Computed values

Q: What does PBEsol+D3(BJ) give for BeCu2GeSe4 (space group I-42m) (remark: doubtful: it includes the strain energy of another functional's geometry)?
A: The formation energy from the elements is -0.28 eV atom⁻¹.

Q: What does DFT-LDA give for defect stannite ZnGa2Se4 (space group I-42m)?
A: The mean atomic volume is 22.8 Å3/atom.

Task: estimate the HSE06 hybrid DFT result for Cd3Zn2S4Se (space group R3m) (-1.5% uniaxial strain along [11-20], other dimensions held).
Answer: mean nearest-neighbour (NN) spacing 2.440 Å, minimum distance from Zn to its nearest neighbors 2.332 Å and first-shell Zn bond distance (max.) 2.434 Å

Task: estimate the HSE06 hybrid DFT result for WRuCN (space group Amm2, No. 38).
Answer: formation energy from the elements 0.19 eV atom⁻¹

Q: What does vdW-DF3-opt2 give for zinc-blende InN (under 5 GPa)?
A: The mean atomic volume is 15.3 Å3/atom.
When InN (P63mc) at ambient pressure is measured, the volume is 15.39 Å³/atom (diffraction).

Q: What does HSE06 hybrid DFT give for AlInP2 (space group I-42d, No. 122) (+1.5% (001) biaxial strain)?
A: The lowest zone-center optical phonon frequency (negative if imaginary) is 88.50 cm-1.

Task: estimate the DFT (PBEsol) result for Zn2AgTa (space group P4mm, No. 99).
Answer: Debye temperature from elastic constants 310.2 K

Q: What does DFT-LDA give for NiCoBaP2 (space group I-4m2, No. 119) (remark: doubtful: it includes the strain energy of another functional's geometry)?
A: The formation energy from the elements is -0.87 eV atom⁻¹.

Q: What does r2SCAN meta-GGA give for MgBaPF (space group P4/nmm, No. 129)?
A: The elastic modulus C33 is 71.48 GPa, the elastic modulus C44 is 30.18 GPa, the Poisson's ratio (Hill) is 0.249, the vL (polycrystal) is 4.875 km/s, the isotropic aggregate VS is 2.818 km/s and the Debye temperature from elastic constants is 331.9 K.

Q: What does optB88-vdW give for Ga4TeS3 (space group P3m1, No. 156)?
A: The lowest zone-center optical phonon frequency (negative if imaginary) is 13.10 cm-1.

Task: estimate the PET-MAD-S 1.6+D3(BJ) (machine-learned potential) result for ScClIBr (space group C2).
Answer: bulk modulus 12 GPa

Q: What does PET-MAD-S 1.6+D3(BJ) (machine-learned potential) give for InIrNbLi (space group F-43m, No. 216)?
A: The mean atomic volume is 15.6 Å3/atom.

Task: estimate the r2SCAN meta-GGA result for VRh3 (space group Pm-3m) (-2.4% uniaxial strain along [001]).
Answer: mean density of states in a window of roughly ±0.2 eV centred on EF 0.555 states/eV per atom, mean Fermi velocity ⟨vF⟩ 5.118 10⁵ m/s, total energy per atom referenced to zero strain 7.876 meV/atom and uniaxial stress (+ tensile, − compressive) -7.831 GPa

Task: estimate the r2SCAN+D3(BJ) result for AuAg2AsSe4 (space group I-4, No. 82).
Answer: formation energy from the elements -0.01 eV atom⁻¹

Q: What does DFT (PBEsol) give for SnTi2Ca2SiO10 (space group C2, No. 5) (+2.25% biaxial strain parallel to (010), zero out-of-plane strain)?
A: The total energy per atom referenced to zero strain is 8.822 meV/atom and the mean in-plane normal stress in the tension-positive convention is 4.846 GPa.

Task: estimate the PET-MAD-S 1.6 (machine-learned potential) result for CoIrGe2 (space group Pmn21) (-1% uniaxial strain along [010]).
Answer: total energy per atom referenced to zero strain 1.025 meV/atom and uniaxial stress (+ tensile, − compressive) -2.407 GPa

Task: estimate the GW (G0W0 from r2SCAN) result for Cs2YSbTe4 (space group P2/m).
Answer: calculated smallest direct gap 2.050 eV

Q: What does HSE06+D3(BJ) give for InGaS2 (space group R3m) (+0.5% uniaxial strain along [0001])?
A: The calculated energy gap is 1.98 eV.

Task: estimate the r2SCAN meta-GGA result for La2Ni2GeSi (space group P-6m2).
Answer: elastic modulus C33 132.6 GPa, elastic modulus C44 32.44 GPa, Poisson's ratio (Hill) 0.354, vL (polycrystal) 4.521 km/s, isotropic aggregate VS 2.151 km/s and Debye temperature from elastic constants 261.4 K

Q: What does r2SCAN meta-GGA give for FeNiP (space group P-62m)?
A: The mean atomic volume is 11.1 Å3/atom.

Task: estimate the PET-OMat-S (machine-learned potential) result for CdSnSe2 (space group P-4m2, No. 115).
Answer: formation energy from the elements -0.41 eV atom⁻¹

Task: estimate the r2SCAN meta-GGA result for Ga3AlBa2O8 (space group P1, No. 1).
Answer: mean clamped-ion dielectric constant 3.121 and long-wavelength refractive index n∞ averaged over polarisation directions 1.766

Q: What does PET-MAD-S 1.6 (machine-learned potential) give for Ni4Sr3BaSi4 (space group I4mm, No. 107)?
A: The mean atomic volume is 24.8 Å3/atom.

Q: What does r2SCAN meta-GGA give for NaRbSb2S4 (space group C2, No. 5)?
A: The lowest zone-center optical phonon frequency (negative if imaginary) is 25.58 cm-1.

Task: estimate the r2SCAN meta-GGA result for PdNa2H6 (space group Fm-3m, No. 225) (+3% uniaxial deformation along [001]) (remark: without LO-TO splitting).
Answer: highest phonon wavenumber at q = 0 (without LO–TO splitting) 2002 cm-1

Q: What does AM05 give for matlockite-type SrFI?
A: The mean atomic volume is 28.3 Å3/atom.

Task: estimate the r2SCAN meta-GGA result for SnGeSi (space group C2/m, No. 12) (-2.4% (100) biaxial strain) (remark: without LO-TO splitting).
Answer: highest phonon wavenumber at q = 0 (without LO–TO splitting) 461 cm-1

Q: What does HSE06 hybrid DFT give for Hg2Mg3O5 (space group C2/m, No. 12)?
A: The mean atomic volume is 11.4 Å3/atom.

Q: What does GFN1-xTB (tight binding) give for B2NP (space group P-4m2) (+2% uniaxial strain along [001], other dimensions held)?
A: The total energy per atom referenced to zero strain is 4.964 meV/atom and the uniaxial stress (+ tensile, − compressive) is 8.875 GPa.

Task: estimate the HSE06 hybrid DFT result for Mo3V3Sb2 (space group R32, No. 155).
Answer: formation energy from the elements -0.20 eV atom⁻¹

Task: estimate the r2SCAN meta-GGA result for Sc2GeTe (space group R-3m).
Answer: formation energy from the elements -1.20 eV atom⁻¹

Task: estimate the DFT (PBEsol) result for CuZnPt2Ba4Sb4 (space group Imm2, No. 44) (-3% strain along [001], no Poisson relaxation) (remark: without LO-TO splitting).
Answer: highest phonon wavenumber at q = 0 (without LO–TO splitting) 205 cm-1